r²SCAN run on MnBiSe3 (P2_1/m, no. 11), (010) surface, thickness t = 3.6 Å (remark: doubtful: it includes the strain energy of another functional's geometry) finished: surface energy per unit area = 0.2 J/m^2
GGA-PBEsol run on MnZr5Sb2 (I4/mcm, no. 140) finished: lowest optical phonon frequency at Γ (imaginary shown as negative) = 70.50 cm-1
r²SCAN run on beta-SrCN2 (R-3m, no. 166), (10-10) surface, thickness t = 6.8 Å finished: surface energy per unit area = 0.9 J/m^2
GGA-PBEsol run on La2CrO6 (C2/c), (001) surface, 16.0 Å film finished: calculated band gap = 1.8 eV [observed: bulk La2CrO6 (C2/c): band gap = 2.39 eV (powder, diffuse reflectance absorption edge)]
r²SCAN run on full-Heusler AlFeCo2, Ge incorporated on the Al sublattice, 1/8 substitution finished: ΔE_sub = 0.5 eV
r²SCAN run on Nb2S (C2/m, no. 12), Cl incorporated on the S sublattice (site 1 of 2), 1/12 substitution finished: ΔE_sub = 1.6 eV
r2SCAN+D4 run on In2S3 (Fddd), neutral In vacancy (site 1 of 2), 40-atom cell finished: total spin moment per cell = 3 Bohr magnetons, highest spin magnetic moment among all atomic sites = 0.569 Bohr magnetons
LDA run on ReMoNb2Se8 (Pmm2, no. 25), Fe incorporated on the Mo sublattice, 1/4 substitution finished: mean density of states in a window of roughly ±0.4 eV centred on E_F = 0.543 states/eV per atom, spin polarisation near the Fermi level = -3.14 %, total spin moment per cell = 1.809 Bohr magnetons, highest spin magnetic moment among all atomic sites = 1.698 Bohr magnetons